At the mBJ level, Ge2Sb2Te3S2 (Cm) (on the lattice of Sn2Sb2Te3S2) shows a calculated minimum direct band gap of 0.217 eV.

According to PBEsol, SnHg5SeTe5 (Pm) has a heat of formation of -0.12 eV atom⁻¹.

According to HSE06, Cd₃Zn₅S₄Se₄ (P3m1) (at 6 GPa) has an electron band mass of 0.18 m0.

At the r2SCAN level, Fe7Pd9 (I4/mmm) (remark: not the ground state) shows a magnetic moment per atom of 0.28 μ_B/atom.

According to r2SCAN, Ti₃Pt₃Ge₂Si (Imm2) has a mean atomic volume of 17.3 Å³ per atom.

At the PBEsol+SOC level, Cs₂LiCrF₆ (P3̄m1) shows a maximum local spin moment of 2.778 μ_B and a magnitude of the largest atomic orbital magnetic moment of 0.032 μ_B.

According to PBEsol, MnFeSn (Pnma) has a heat of formation of 0.14 eV atom⁻¹.

At the r2SCAN level, PdAu₃Sn₆ (P3m1) (biaxially strained by -1.6% in the (0001) plane) shows a strain component in the direction normal to (0001) of 1.794 %.

According to HSE03, PdAgGa2 (P4/mmm) has a mean atomic volume of 15.9 Å³ per atom.

At the CAM-B3LYP+SOC level, TlLuTe₂ (P6₃/mmc) shows a bulk modulus K of 32 GPa.

At the PBEsol level, NaCl-type HgO (at 12 GPa) shows a mean atomic volume of 13.2 Å³ per atom. Measurements on HgO (Imm2) at ambient pressure find a volume of 16.13 Å³/atom (diffraction).

At the AM05 level, HfMnIrSn (F-43m) (remark: doubtful: the gap is so narrow that the bands may be crossed or inverted) shows a calculated minimum direct band gap of 0.156 eV.

According to r2SCAN, In8Al2N8BiSb (Pm) has a calculated band gap of 0.00 eV.

At the AM05 level, Ta₂NbC₃ (Cmcm) (remark: doubtful: it includes the strain energy of another functional's geometry) shows a heat of formation of -0.69 eV atom⁻¹.

According to r2SCAN, LaPtSn₂ (P2₁/m) (remark: doubtful: it includes the strain energy of another functional's geometry) has a heat of formation of -0.94 eV atom⁻¹.

According to r2SCANh, trirutile Ta₂VO₆ (biaxially strained by +3% in the (001) plane) (remark: not the ground state) has a maximum local spin moment of 2.519 μ_B and a median photon energy of the optical transitions of 6.623 eV.